Benchmark for Cs2Ga2O(BO3)2 (P21/c)

Volume: calculated: r²SCAN 16.3 Å³/atom | expt.: 16.25 Å³/atom (295 K, diffraction)